[PBE+D3(BJ)] 1T-PtSe2 in P-3m1, -0.75% biaxial strain in the (0001) plane: lattice parameter a = 3.744 Å, c-axis length = 4.872 Å, density = 9.914 g/cm^3, mean nearest-neighbour distance = 2.520 Å, minimum first-shell coordination distance d_min of Pt = 2.520 Å, longest Pt bond length in the first coordination shell = 2.520 Å; vs experiment: unstrained PtSe2 (Cd(OH)2 type, P-3m1): a = 3.728, c = 5.081 Å (293 K, X-ray powder diffraction); unstrained PtSe2 (P-3m1): density = 9.53 g/cm³
[PBE] magnesium thallium hydride (MgTlH3) in No. 221, +1% biaxial strain in the (110) plane: density = 5.749 g/cm^3, mean nearest-neighbour distance = 2.192 Å, minimum first-shell coordination distance d_min of Tl = 2.844 Å, longest Tl bond length in the first coordination shell = 2.884 Å, out-of-plane strain normal to (110) = -0.421 %
[LDA] cubic CsPbF3 in No. 221: atomic volume = 20.9 A^3/atom; vs experiment: volume = 21.77 Å³/atom (diffraction)
[PBE+D3(BJ)] BaPb3 in R-3m, -2% uniaxial strain along [0001]: atomic volume = 33.9 A^3/atom
[PET-OMAD-S (machine-learned potential)] ordered In0.5Sc0.5N in No. 122: formation energy per atom = -0.87 eV atom⁻¹
[LDA] ordered Mo0.75W0.25Se2 in No. 25, +0.75% biaxial strain in the (010) plane: harmonic average of the effective mass of holes over crystal directions = 0.851 m_e
[PET-OMat-S (machine-learned potential)] platinum boride (Pt4B3) in No. 15 (remark: without LO-TO splitting): highest phonon wavenumber at q = 0 (without LO–TO splitting) = 667 cm-1
[PBEsol] copper selenide (CuSe) in No. 216, on the lattice of CuS (remark: without LO-TO splitting): highest phonon wavenumber at q = 0 (without LO–TO splitting) = 289 cm-1; vs experiment: unstrained CuSe (hexagonal CuSe, P63/mmc): highest zone-centre phonon = 262 cm⁻¹ (powder, micro-Raman spectroscopy)
[PBEsol] ordered Si0.5Ge0.3Sn0.2 in No. 160, at 0.5 GPa: dilatation ΔV/V = -0.761 %
[GFN1-xTB (tight binding)] Al2 As4 B1 Ga1 in No. 111: atomic volume = 19.8 A^3/atom
[LDA] As1 In3 P1 Sb1 in No. 44 (remark: without LO-TO splitting): highest phonon wavenumber at q = 0 (without LO–TO splitting) = 292 cm-1
[PBE] molybdenum sulfide (MoS2), two-dimensional (2D) nanosheet, -1.6% uniaxial strain in its plane, at right angles to a shortest lattice vector: VBM depth below vacuum = 5.93 eV